Calculated properties

| Formula | Space group | Case | Theory | Remark | Smallest vertical quasi-particle gap at the G₀W₀ level with an r²SCAN reference [eV] | Smallest vertical gap minus band gap by single-shot GW on r2SCAN orbitals [eV] | measured |
|---|---|---|---|---|---|---|---|
| Ba3MgO9Ta2 | P-3m1 | start: r²SCAN | G0W0 from r2SCAN | - | 5.66 | 0.24 | - |
| C3Ca2Na2O9 | Amm2 | start: r²SCAN | G0W0 from r2SCAN | - | 8.23 | 0.00 | optical gap 6.05 eV (powder, UV cutoff edge in diffuse reflectance) |
| Ag2S5Sr2Zr | C2/m | start: r²SCAN | G0W0 from r2SCAN | - | 1.68 | 0.29 | - |
| CuPt-ordered AlAs2Ga | - | start: r²SCAN | G0W0 from r2SCAN | - | 1.97 | 0.00 | - |
| O4SnZr | P2/c | start: r²SCAN | G0W0 from r2SCAN | - | 5.79 | 0.09 | - |
| Al2Ca5Sb6 | Pbam | start: r²SCAN | G0W0 from r2SCAN | - | 0.83 | 0.00 | optical gap 0.65 eV (Ca5Ga2As6 type, optical absorption) |
| Al2Te2O5(TeO3)2 | P1 | start: r²SCAN | G0W0 from r2SCAN | - | 6.35 | 0.07 | - |
| InNaSn2 | P2_12_12_1 | start: r²SCAN | G0W0 from r2SCAN | - | 0.72 | 0.24 | - |
| GeP4SiZn2 | I-4 | start: r²SCAN | G0W0 from r2SCAN | - | 2.18 | 0.13 | - |
| Li2B2S5 | Cmcm | start: r²SCAN | G0W0 from r2SCAN | - | 4.41 | 0.07 | - |
| Al2CS | I-42d | start: r²SCAN | G0W0 from r2SCAN | - | 2.97 | 0.00 | - |
| HfN6Sr7 | Pbcn | start: r²SCAN | G0W0 from r2SCAN | - | 2.14 | 0.00 | - |
| Ga4PSb3 | P-43m | start: r²SCAN | G0W0 from r2SCAN | - | 0.90 | 0.27 | - |
| MgSnP2 | I-42d | start: r²SCAN | G0W0 from r2SCAN | - | 2.29 | 0.00 | - |
| BaO6SrZr2 | P4/mmm | start: r²SCAN | G0W0 from r2SCAN | - | 5.71 | 0.36 | - |
| OTeZr | P4/nmm | start: r²SCAN | G0W0 from r2SCAN | - | 1.75 | 0.27 | - |
| corundum-type Mg4O9Ta2 | - | start: r²SCAN | G0W0 from r2SCAN | - | 6.94 | 0.00 | - |
| chalcopyrite As2SiZn | - | start: r²SCAN | G0W0 from r2SCAN | - | 1.93 | 0.00 | smallest direct gap 2.12 eV (300 K, reflectance spectra) |
| Br2SeSn2 | R-3m | start: r²SCAN | G0W0 from r2SCAN | - | 1.52 | 0.00 | - |
| O8SnSr6 | Fm-3m | start: r²SCAN | G0W0 from r2SCAN | - | 4.68 | 0.06 | - |
| Ba2MgO6Te | Fm-3m | start: r²SCAN | G0W0 from r2SCAN | - | 4.92 | 0.00 | - |
| Ag2Ba2HfSe5 | C2/m | start: r²SCAN | G0W0 from r2SCAN | - | 1.52 | 0.34 | - |
| ErOSi | R-3m | start: r²SCAN | G0W0 from r2SCAN | 4f levels left out | 1.75 | 0.34 | - |
| MgHfN2 | I41/amd | start: r²SCAN | G0W0 from r2SCAN | - | 1.91 | 0.00 | - |